First-principles data

Within DFT-r2SCAN, PbBi₃O₇(0 0 1) (space group #20) (remark: perhaps lowered by a distortion) is found to have a surface energy of 0.43 J/m2.

Within DFT-r2SCAN, Ta₂Cr₃Si (space group #194) is found to have a magnetic moment of 0.00 μB/atom.

SrPdF₄ (space group #140) was studied in DFT-PBEsol, where its magnetic moment equals 0.00 μB/atom.

Within DFT-r2SCAN, Sc₄C₃ (space group #220) (no spin) is found to have a volume of 13.3 Å³/atom.

Within r2SCAN with independent particles and HSE06's gap, where absorption reaches 1 per μm, spinel Ni₂GeO₄ (gap: HSE06, wavelength: 589, thickness: 500) (remark: 0.36 eV above the gap) is found to have a photon energy at which absorption reaches 1 per μm of 4.24 eV.

Within r2SCAN+U, Ba₃Hf₂O₇ (space group #139) is found to have a shear modulus of 75 GPa and a Young's modulus of 189 GPa.

Within DFT-r2SCAN, Mg₂GeO₄ (space group #62) is found to have a volume of 10.8 Å³/atom. As measured, Mg2GeO4 (Fd-3m) has a volume of 10.01 Å³/atom (diffraction).

Within DFT-HSE06, NaZnAs (space group #129) is found to have a calculated band gap of 1.15 eV.

Within DFT-r2SCAN, CeIrSi (space group #198) is found to have a formation energy of -1.04 eV/atom.

Within DFT-r2SCAN, Tl₃ErSe₃ (space group #11) (remark: 4f moments left out) is found to have a magnetic moment of 0.00 μB/atom.

Within DFT-HSE06, Co₂SiO₄ (space group #227) is found to have a formation energy of -2.08 eV/atom. As measured, Co2SiO4 (orthorhombic, Pnma) has a formation enthalpy of -1398.7 kJ/mol, or -2.0709 eV/atom (298 K).

Within a hybrid's calculation of manganese's light (HSE06 ΔSCF on r2SCAN+U's structure, scaled to measurement), MgSeO₃ (space group #62) is found to have an energy of Mn²⁺'s emission of 1.779 eV.

langasite-type Ca₃Ga₃TaSi₂O₁₄ was studied in DFT-HSE06, where its calculated least direct gap equals 5.99 eV, its density equals 4.60 g/cm³ and its energy above competing phases equals -6 meV/atom. Measurements on it find a density of 4.63 g/cm³ (langasite type, single crystal, 298 K).

Within DFT-r2SCAN, Sr₂₄Ca₇RhO₃₂ (space group #6) is found to have a largest atomic moment of 1.85 μB, a magnetisation of 0.00 T and a lead of parallel spins over the best other order of -3 meV per magnetic atom.

Within DFT-r2SCAN, GaSn₂Bi (space group #122) is found to have a shear modulus of 21 GPa and a Young's modulus of 55 GPa.

Within DFT-r2SCAN, Hf₂TiSi₂(2 1 1) (space group #127) (remark: on (211), with the saddle 1.21 eV below the gas) is found to have a barrier to splitting gaseous H2O in r2SCAN of 0.00 eV.